DFT results

Crystal, Symmetry, Case, Method, Remark, Result, lab value
stibivanite (VSb2O5), #15, -, r2SCAN, -, mean atomic volume 15.1 Å^3/atom, volume 14.76 Å³/atom (diffraction)
Mg2Zr5Pt, #140, -, r2SCAN, the magnetic order is undecided, highest magnetic moment on any atom 0.46 μ_B; μ_0M_s 0.00 T; magnitude of the spin polarisation P at the Fermi energy 0.0 %; magnetic energy difference ΔE = E_other − EFM (lowest-energy other order) -1 meV per magnetic atom, -
AgSnF6, #2, -, constrained RPA (on r²SCAN's bands without spin), -, "energy needed to transfer an electron from one ion to another, normalized by its orbitals' broadening from hopping 12.19; U_cRPA/W for the frontier d states 11.29; on-site Coulomb repulsion U in the frontier d bands from constrained RPA 3.7 eV", -
Na2TiTaO5F, #7, -, r2SCAN, -, bulk modulus B 122 GPa, -
ScCo4Cu, #216, -, r2SCAN, -, mean atomic volume 12.7 Å^3/atom, -
Ti2Sn, #139, -, PBE, -, formation enthalpy -0.28 eV per atom, -
Na2CuFe2O6, #5, -, r2SCAN, -, highest magnetic moment on any atom 3.80 μ_B; μ_0M_s 0.00 T; magnetic energy difference ΔE = E_other − EFM (lowest-energy other order) -53 meV per magnetic atom, -
AlB2O4F, #8, -, r2SCAN, -, net spin moment 0.00 Bohr magnetons per atom, -
MnF2, Pa-3, -, PBE, -, net spin moment 0.00 Bohr magnetons per atom, -
ZrTi2S6, #162, -, HSE06, -, calculated electronic band gap 1.06 eV, -
RbMnF5, #15, -, a study of an altermagnet's splitting in HSE06 (with r²SCAN+U's k-mesh correction), from a coarse k-mesh, HSE06-calculated average altermagnetic (AM) splitting of opposite-spin bands 0.017 eV, -
MnSb2O6, P-31m, start: r²SCAN, spin-polarised G₀W₀@r²SCAN (with PBEsol+U's spin-orbit coupling added), -, "Eg (r²SCAN+G₀W₀+SOC) 3.26 eV; CBM spin splitting (G0W0+SOC, r²SCAN starting point) 0.00 eV; position of the lowest empty d state relative to the CBM from r²SCAN-based G₀W₀ with spin-orbit coupling 2.97 eV", -
CuMoO4-III, #2, -, r2SCAN, -, formation enthalpy -1.65 eV per atom, formation enthalpy -225 kcal/mol (298 K)
Na6CuPt2O6, Immm, -, r2SCAN, the magnetic order is undecided, net spin moment 0.07 Bohr magnetons per atom, -
Be5Se4I2, #115, -, HSE06, -, calculated Eg (direct) 3.16 eV, -
K3U4O13, #107, -, r²SCAN+U, -, highest magnetic moment on any atom 0.88 μ_B; μ_0M_s 0.00 T; magnetic energy difference ΔE = E_other − EFM (lowest-energy other order) -9 meV per magnetic atom, -